Computed values

PET-OMat-S (machine-learned potential) run on Al2Cu2NiRhZr2 [P-4m2] finished: cell volume per atom = 15 A^3/atom
DFT-PBEsol run on MoPd10Ta [C2/m] finished: cell volume per atom = 15 A^3/atom
DFT-r2SCAN run on gallium(III) selenide [Cm] finished: cell volume per atom = 28 A^3/atom [experiment: Ga2Se3 (Cc): volume = 24.56 Å³/atom (diffraction)]
DFT-r2SCAN run on NbPd2Pt [I4/mmm] finished: cell volume per atom = 15 A^3/atom
DFT-r2SCAN run on AlAuBaGe2 [I4mm] finished: cell volume per atom = 23 A^3/atom
PET-MAD-S 1.6 (machine-learned potential) run on FrSe2Y [R-3m], +0.8% uniaxial strain parallel to [11-20] finished: cell volume per atom = 34 A^3/atom
DFT-HSE06 run on MoPdTi2 [P4/mmm] finished: cell volume per atom = 16 A^3/atom
DFT-r2SCAN run on Al6P3SbAs2 [Cm] finished: cell volume per atom = 23 A^3/atom
PET-OMat-S (machine-learned potential) run on SrAlSn [P-6m2] finished: cell volume per atom = 30 A^3/atom
optB88-vdW run on CdN2Si [I-42d], under biaxial strain of -1.2% in the (001) plane finished: cell volume per atom = 12 A^3/atom
PET-MAD-S 1.6 (machine-learned potential) run on Al6BGaN8 [F-43m], at 1.5 GPa finished: cell volume per atom = 10 A^3/atom
HSEsol run on CuS4V2 [Imm2] finished: cell volume per atom = 17 A^3/atom
LAK run on BaPtSi3 [I4mm] finished: cell volume per atom = 20 A^3/atom
DFT-r2SCAN run on CuMoTi [P4/nmm], under biaxial strain of +1.5% in the (100) plane finished: cell volume per atom = 15 A^3/atom
DFT-PBEsol run on IrMo6Pt [Pm-3] finished: cell volume per atom = 15 A^3/atom
DFT-HSE06 run on LaNb2Ru3 [P4/mmm], under biaxial strain of +0.8% in the (100) plane finished: cell volume per atom = 18 A^3/atom